PtCu4Ni2 in #2 | r2SCAN+rVV10 (remark: doubtful: it includes the strain energy of another functional's geometry) | heat of formation: -0.03 eV atom⁻¹
NbO2 in P21/c | vdW-DF-cx (remark: doubtful: it includes the strain energy of another functional's geometry) | heat of formation: -2.74 eV atom⁻¹; vs observed: NbO2 (I41/a): formation enthalpy -796 kJ/mol (298 K, thermochemical tables)
Ca2H3Br in #164 | MACE-MPA-0 (machine-learned potential) | heat of formation: -1.03 eV atom⁻¹
Cr3Pd7 in #12 | r2SCAN (remark: not the ground state) | heat of formation: -0.12 eV atom⁻¹
TiNb5Ni9 in Cm | HSE06 | heat of formation: -0.08 eV atom⁻¹
Ca4ZrPd5 in P4/mmm | PET-MAD-S 1.6 (machine-learned potential) | heat of formation: -0.69 eV atom⁻¹
Sc5ZrN6 in #12 | rMS-RPBEl (remark: doubtful: it includes the strain energy of another functional's geometry) | heat of formation: -1.81 eV atom⁻¹
Y4Sb3Te in #65 | r2SCAN | heat of formation: -1.49 eV atom⁻¹